Simulation summary

Task: estimate the GGA-PBEsol result for rhombohedral CaCSe3 (R-3c, No. 167).
Answer: lowest ω_opt(Γ) (< 0 if imaginary) -56.15 cm⁻¹

Experiment gives unstrained ZrAg (P4/nmm) a volume of 19.85 Å³/atom (diffraction).
Task: estimate the r²SCAN result for gamma-CuTi-type ZrAg (+1.2% uniaxial strain along [110]).
Answer: average volume per atom 20.1 A^3/atom

Task: estimate the DFT-LDA result for tetragonal Sn2GeSi (P-4m2, No. 115).
Answer: average volume per atom 26.5 A^3/atom

When In (I4/mmm) is measured, the volume is 26.02 Å³/atom (diffraction).
Q: What does r²SCAN give for In (Im-3m)?
A: The average volume per atom is 26.7 A^3/atom.

Experimentally, OsO2 (rutile, P42/mnm) at ambient pressure has a linear thermal expansion coefficient of 0 10⁻⁶/K (along c, 298 K).
Q: What does GGA-PBEsol give for OsO2 (P42/mnm) (at 7.5 GPa) (remark: doubtful)?
A: The isotropically averaged linear thermal expansion coefficient (TEC) at room temperature is 1.203 ppm/K.

Task: estimate the WC result for trigonal GaAl2NP2 (P3m1, No. 156).
Answer: average volume per atom 17.1 A^3/atom

Q: What does RPBE give for tetragonal CsSnP (P4/nmm, No. 129)?
A: The hole eff. mass (directional harmonic avg.) is 1.192 m_e.

As measured, AlSb (sphalerite, F-43m) at ambient pressure has a band gap of 1.6 eV (298 K).
Task: estimate the HSE result for AlSb (F-43m) (at 2 GPa).
Answer: calculated bandgap 1.64 eV

Q: What does GGA-PBEsol give for cubic TaNb3C4 (Pm-3m, No. 221)?
A: The largest normal-mode wavenumber at the simulation cell's Brillouin-zone center is 602.0 cm⁻¹ and the mixing enthalpy with respect to Fm-3m TaC and Fm-3m NbC is -2.503 meV atom⁻¹.

Task: estimate the GW (G0W0@PBE) result for perovskite KMgF3 (Pm-3m) (+0.8% biaxial strain in the (001) plane).
Answer: calculated bandgap 11.31 eV

Task: estimate the GGA-PBEsol result for K4BrCl3 (Pm-3m).
Answer: vL (polycrystal) 3.669 km s⁻¹, aggregate shear-wave velocity VS 2.049 km s⁻¹ and Debye temperature from elastic wave velocities 214.4 K

When KBr (Fm-3m) is measured, the longitudinal speed of sound is 3.08 km/s (at 298 K), the transverse speed of sound is 1.685 km/s (NaCl structure, polycrystal, derived from elastic constants and density, VRH average) and the Debye temperature is 172 K (from elastic constants).
Task: estimate the GGA-PBEsol result for NaCl-type potassium bromide.
Answer: vL (polycrystal) 3.067 km s⁻¹, aggregate shear-wave velocity VS 1.704 km s⁻¹ and Debye temperature from elastic wave velocities 172.4 K

Q: What does GGA-PBEsol give for tetragonal anhydrous beryllium sulfate (I-4, No. 82)?
A: The GH is 33.32 GPa, the VRH Young's modulus is 74.02 GPa, the second-order elastic constant C11 is 80.99 GPa, the second-order elastic constant C12 is -22.35 GPa and the second-order elastic constant C13 is 24.89 GPa.

In experiments on Nb2InC (P63/mmc), the density is 8.3 g/cm³ (theoretical density from lattice parameters) and a = 3.172, c = 14.37 Å (powder).
Q: What does GGA-PBEsol give for Nb2InC MAX phase (P63/mmc)?
A: The D_calc is 8.381 g/cm^3, the average nearest-neighbor distance is 2.384 Å, the lattice parameter a is 3.158 Å, the cell parameter along the c axis is 14.34 Å and the mean bond length between the In site and its 12 nearest neighbours is 3.087 Å.

Q: What does PBEsol0 give for tetragonal Hg4SeTe3 (P-4m2, No. 115) (remark: doubtful: the run may have ended in a false, metastable or unconverged electronic or spin state)?
A: The calculated bandgap is 0.00 eV.

Q: What does GGA-PBEsol give for GeSi3 (Fmm2) (+2% uniaxial strain along [100]) (remark: doubtful: the gap is so narrow that the bands may be crossed or inverted)?
A: The calculated bandgap is 0.03 eV.